First-principles data

ordered Ta₀.₅Nb₀.₅As₀.₅P₀.₅ (Imm2), under biaxial strain of -3.6% in the (010) plane
functional: DFT-PBEsol
cell volume per atom: 15.7 A^3/atom

Al₃As₂Sb (P3m1), under biaxial strain of +1% in the (101̄0) plane
functional: r2SCAN+rVV10
cell volume per atom: 25.2 A^3/atom

BaB₂S₄ (Cc)
functional: DFT-PBEsol
remark: doubtful
hole eff. mass (directional harmonic avg.): 1.416 m₀

NiAl3 (I4/mmm)
functional: EAM (force field)
cell volume per atom: 15.4 A^3/atom

zinc-blende SiGe (F-43m), -1% biaxial strain in the (001) plane
functional: DFT-PBEsol
remark: without LO-TO splitting
ω_max(Γ): 413 cm^-1
expt.: Si0.5Ge0.5 (diamond-type random alloy, Fd-3m): highest zone-centre phonon 490 cm⁻¹ (film, 300 K, Raman scattering)

Rb2VCrF8 (P2/c)
functional: PBE+U
highest spin moment of any atom: 2.910 μ_B

PtGe₂ (I4/mmm)
functional: WC
N(E) within ~0.2 eV of EF: 0.518 states/eV per atom
mean magnitude of the group velocity on the Fermi surface: 6.775 10⁵ m/s

rhombohedral Al₄C₃, +3% [0001] uniaxial strain, lateral dimensions fixed
functional: DFT-PBEsol
remark: without LO-TO splitting
ω_max(Γ): 788 cm^-1
expt.: unstrained Al4C3 (R-3m): highest zone-centre phonon 864.4 cm⁻¹ (powder, Raman)

HfSiC₂ (Cm)
functional: DFT (LDA)
lattice constant a: 26.85 Å
unit-cell edge length b: 3.201 Å
unit-cell edge length c: 5.546 Å
calculated density: 8.197 g/cm³
avg. NN distance rNN: 1.969 Å
angle β between the conventional lattice vectors a and c: 101.5 °

MgSnZn₂O₄ (Cm), under uniaxial strain of +3% in the [001] direction
functional: rev-vdW-DF2
hole eff. mass (directional harmonic avg.): 1.454 m₀
strain-induced change in total energy: 2.065 meV atom⁻¹
uniaxial normal stress (compression negative): 1.811 GPa

ordered ZnSe₀.₅Te₀.₅ (R3m)
functional: GW (G₀W₀@PBE)
computed electronic band gap: 1.28 eV
expt.: ZnSe0.5Te0.5 (alloy, F-43m): band gap 2.12 eV

SnSiO4 (P21/c), -1.2% biaxial strain in the (001) plane
functional: PET-OMAD-S (machine-learned potential)
strain-induced change in total energy: 3.651 meV atom⁻¹
average in-plane stress (σxx + σyy)/2 (tensile > 0): -5.027 GPa